bcc Rb / PBEsol / mean atomic volume: 86.3 Å^3/atom; vs lab value: volume = 88.23 Å³/atom (77 K, diffraction)
hexagonal HfB₂, -0.8% uniaxial strain along [0001] / PBEsol / mean atomic volume: 9.7 Å^3/atom; vs lab value: unstrained HfB2 (P6/mmm): volume = 9.90 Å³/atom (diffraction)
alpha-GaN, -3% uniaxial strain along [0001] / PET-OMAD-S (machine-learned potential) / mean atomic volume: 11.2 Å^3/atom; vs lab value: unstrained GaN (P63mc): volume = 11.52 Å³/atom (diffraction)
TaInS2 (space group P-6m2) / r2SCAN / mean atomic volume: 20.9 Å^3/atom
NiAs-type TiAs / PET-OMAD-S (machine-learned potential) / mean atomic volume: 17.0 Å^3/atom
tetragonal ordered In₀.₅Ga₀.₅Te (space group No. 123) / r2SCAN+rVV10 / mean atomic volume: 27.5 Å^3/atom
D022 TiAl3 (space group I4/mmm), +1.5% biaxial strain in the (001) plane / LDA / mean atomic volume: 15.6 Å^3/atom
trigonal ordered In₀.₇₅Al₀.₂₅P (space group No. 156) / GFN1-xTB (tight binding) / mean atomic volume: 25.2 Å^3/atom
AlB2-type MgB₂ (space group No. 191) / PET-OMAD-S (machine-learned potential) / mean atomic volume: 9.5 Å^3/atom; vs lab value: volume = 9.68 Å³/atom (diffraction)
hcp Ag (space group No. 194) / r2SCAN / mean atomic volume: 17.3 Å^3/atom; vs lab value: volume = 17.81 Å³/atom (diffraction)
cubic ZnTe, +1.5% biaxial strain in the (001) plane / r2SCAN / mean atomic volume: 28.7 Å^3/atom; vs lab value: unstrained ZnTe (F-43m): volume = 28.22 Å³/atom (diffraction)
hexagonal close-packed Re / PBEsol / mean atomic volume: 14.6 Å^3/atom; vs lab value: volume = 14.71 Å³/atom (diffraction)
rock-salt TaC, +3.6% uniaxial strain along [001] / r2SCAN / mean atomic volume: 11.4 Å^3/atom; vs lab value: unstrained TaC (Fm-3m): volume = 11.04 Å³/atom (diffraction)
wurtzite ZnSe (space group P63mc) / WC / mean atomic volume: 23.0 Å^3/atom; vs lab value: volume = 22.39 Å³/atom (diffraction)
beta1-Cu₃Al, +2.4% biaxial strain in the (001) plane / EAM (force field) / mean atomic volume: 11.5 Å^3/atom
layered LiCoO2 (space group R-3m) / PBE / mean atomic volume: 8.3 Å^3/atom; vs lab value: volume = 8.04 Å³/atom (298 K, diffraction)
WMoGe2Si2 (space group P4mm) / PBEsol / mean atomic volume: 14.1 Å^3/atom
ilmenite-type MgTiO₃, at 5 GPa / PET-OMAD-S (machine-learned potential) / mean atomic volume: 9.9 Å^3/atom; vs lab value: MgTiO3 (R-3) at ambient pressure: volume = 10.26 Å³/atom (diffraction)
TaWN2 (space group Imm2) / r2SCAN / mean atomic volume: 10.5 Å^3/atom
TaHfC2 (space group P-3m1) / PBE / mean atomic volume: 12.4 Å^3/atom
cubic BaCl₂ (space group No. 225) / LDA / mean atomic volume: 30.3 Å^3/atom; vs lab value: volume = 32.95 Å³/atom (diffraction)
tetragonal gallium aluminum nitride (GaAl₂N₃) (space group No. 139), +3% uniaxial strain along [100] / PET-OMat-S (machine-learned potential) / mean atomic volume: 9.0 Å^3/atom
trigonal ordered Ga₀.₅Al₀.₅P (space group No. 156), +1% biaxial strain in the (0001) plane / r2SCAN / mean atomic volume: 20.9 Å^3/atom
Cs2PbCl6 (space group Fm-3m) / PET-MAD-S 1.6+D3(BJ) (machine-learned potential) / mean atomic volume: 31.3 Å^3/atom; vs lab value: volume = 31.38 Å³/atom (diffraction)
cubic Pb (space group No. 225), at 4 GPa / r2SCAN+rVV10 / mean atomic volume: 28.4 Å^3/atom; vs lab value: Pb (Fm-3m) at ambient pressure: volume = 30.33 Å³/atom (diffraction)
ZrSiO4 (space group I41/amd) / PBE / mean atomic volume: 11.2 Å^3/atom; vs lab value: volume = 10.97 Å³/atom (diffraction)
tetragonal Sr-Ag compound SrAg (space group No. 123) / PBEsol / mean atomic volume: 28.4 Å^3/atom; vs lab value: SrAg (Pnma): volume = 31.59 Å³/atom (diffraction)
cubic Au-In compound AuIn₂ (space group No. 225), -1% biaxial strain in the (001) plane / r2SCAN / mean atomic volume: 23.4 Å^3/atom; vs lab value: unstrained AuIn2 (Fm-3m): volume = 22.91 Å³/atom (diffraction)
CaCd2As2 (space group P-3m1) / optB88-vdW / mean atomic volume: 24.9 Å^3/atom; vs lab value: volume = 23.99 Å³/atom (diffraction)
Lu (space group P63/mmc) / PBE / mean atomic volume: 29.1 Å^3/atom; vs lab value: volume = 29.50 Å³/atom (diffraction)
tetragonal lithium beryllium phosphide (LiBeP) (space group No. 129) / PBEsol / mean atomic volume: 12.9 Å^3/atom; vs lab value: volume = 13.15 Å³/atom (diffraction)
beta-cristobalite SiO₂ (space group No. 122), +1% uniaxial strain along [001] / PBEsol / mean atomic volume: 15.4 Å^3/atom; vs lab value: unstrained SiO2 (P3121): volume = 12.62 Å³/atom (diffraction)